Computed values

## PNO2F6 in Cmmm, orthorhombic, at 0.5 GPa
PBEsol+D3 results
remark: doubtful: it relaxed to a cell whose proportions differ from the given one's by over 8%
volume per atom: 10.8 Å^3/atom

## MoScC2 in P6_3/mmc, hexagonal
DFT (LDA) results
remark: doubtful: it includes the strain energy of another functional's geometry
formation energy: -0.47 eV atom⁻¹

## tetragonal rutile tin(IV) oxide
DFT-r2SCAN results
frequency of the lowest Γ-point optical mode (negative values denote imaginary frequencies): 118.3 cm⁻¹
average κL at 300 K: 45.17 W/m·K
phonon thermal conductivity κph in the plane normal to c at 300 K: 37.86 W/m·K
lattice contribution to the c-axis thermal conductivity at 300 K: 59.80 W/m·K
isotropic average of the lattice thermal conductivity tensor at 300 K in the absence of isotopic disorder: 47.83 W/m·K
experiment: thermal conductivity 0.302 W/(cm K) (ceramic, 310.5 K, 98 wt% SnO2, bulk density 6.56 g/cm3), thermal conductivity 55 W/(m K) (rutile, in the basal plane), thermal conductivity 98 W/(m K) (along c, 300 K)

## InMoO4F in C2/m, at 3 GPa
DFT-PBEsol results
remark: without LO-TO splitting
highest phonon wavenumber at q = 0 (without LO–TO splitting): 984 cm⁻¹

## NaCl-type baria, +0.5% biaxial strain in the (110) plane
DFT-PBEsol results
volume per atom: 21.1 Å^3/atom

## strontium aluminum niobate in Fm-3m, cubic, +1% biaxial strain in the (001) plane
DFT-r2SCAN results
volume per atom: 12.0 Å^3/atom

## RhScLiAs in F-43m, cubic
PET-MAD-S 1.6 (machine-learned potential) results
aggregate compressional wave velocity VP: 5.169 km/s
aggregate shear-wave velocity VS: 2.358 km/s
Debye temperature from elastic constants: 321.9 K

## BaCaAg2As2 in P-3m1, +2% biaxial strain in the (11-20) plane
optB88-vdW results
E_strain: 5.467 meV atom⁻¹
average of the two in-plane principal stresses (tension taken as positive): 1.669 GPa

## CaSrGe2Se4 in P2/m, monoclinic, -1.2% biaxial strain in the (001) plane
DFT-PBEsol results
static k value: 48.6

## ordered Ta0.5Nb1.5Se in P4mm, tetragonal, +3% biaxial strain in the (001) plane, other dimensions held
r²SCAN+D3(BJ) results
avg. NN distance rNN: 2.726 angstrom
shortest Se–X distance (X in the first shell): 2.700 angstrom
distance from selenium to the furthest atom in its first coordination sphere: 2.774 angstrom

## IrKS2 in P-3m1, trigonal
PET-MAD-S 1.6 (machine-learned potential) results
remark: without LO-TO splitting
highest phonon wavenumber at q = 0 (without LO–TO splitting): 319 cm⁻¹

## Al2Zn2MgO6 in R3m, rhombohedral
TASK results
theoretical energy gap: 3.98 eV

## NiRuMo2 in Pmm2, orthorhombic
DFT-HSE06 results
formation energy: 0.12 eV atom⁻¹

## Sn7S2Se2Te3 in C2/m, monoclinic
DFT-PBEsol results
volume per atom: 27.5 Å^3/atom

## V2SiMoC4 in P3m1, -0.5% biaxial strain in the (0001) plane
PET-MAD-S 1.6 (machine-learned potential) results
volume per atom: 11.4 Å^3/atom

## ordered Al0.2Ga0.8N in I4/m, tetragonal
DFT-PBEsol results
B0: 239 GPa